Simulation summary

Calculations on hexagonal ordered AlIn$_{0.5}$Ga$_{0.5}$O$_{3}$ (P$\bar{6}$m2, hexagonal) with r2SCAN (remark: doubtful) yield a hole effective mass (harmonic mean over directions) of 1.666 m₀.
Calculations on monoclinic LiNiSn$_{2}$O$_{6}$ (C2/c, monoclinic) with PBE+U yield a formation energy of -1.7 eV/atom.
With LDA, we obtain for Ba2VTaO6 (P4/mmm) (remark: doubtful: it includes the strain energy of another functional's geometry) a formation energy of -3.2 eV/atom.
Calculations on a free-standing 2D crystal of TaS$_{2}$ with PBEsol yield a lattice parameter a of 3.298 Å, an average nearest-neighbour interatomic distance of 2.462 Å and a thickness between the outermost atoms of 3.120 Å.
Calculations on orthorhombic SnBi$_{2}$Te$_{4}$ (Fmmm, orthorhombic) with PBE yield an average DOS within approximately ±0.4 eV of the Fermi level of 0.456 states/eV per atom and a ΔE relative to the I$\bar{4}$m2 configuration of 28.07 meV/atom.
With PBE0, we obtain for trigonal ordered Sn$_{0.875}$Si$_{0.125}$ (P3m1, trigonal) (+1.5% biaxial strain parallel to (0001), zero out-of-plane strain) (remark: doubtful) a calculated E$_{g}$^dir of 0.396 eV.
Calculations on VPt3Se8 (P2/m) with PBE+D3(BJ) yield a magnetic moment of 0.1 μB/atom.
Calculations on L10 TiGa (P4/mmm) (+2.4% biaxial strain in the (001) plane) with PBE yield an average volume per atom of 16 Å^3/atom.
Calculations on PbZrO3 (Amm2) with LDA (remark: doubtful: it includes the strain energy of another functional's geometry) yield a formation energy of -2.8 eV/atom.
Calculations on monoclinic MoReS$_{4}$ (Pm, monoclinic) (-0.5% [100] uniaxial strain) with PBE+D3(BJ) yield a calculated band gap of 0.0 eV.
Calculations on rutile (TiO$_{2}$) with PET-MAD-S 1.6 (machine-learned potential) yield an average volume per atom of 10 Å^3/atom. As measured, it has a volume of 10.40 Å³/atom (diffraction).
Calculations on rock-salt CaSe (+0.75% [110] uniaxial strain) with PBE (remark: doubtful) yield an electron effective mass of 0.41 m₀.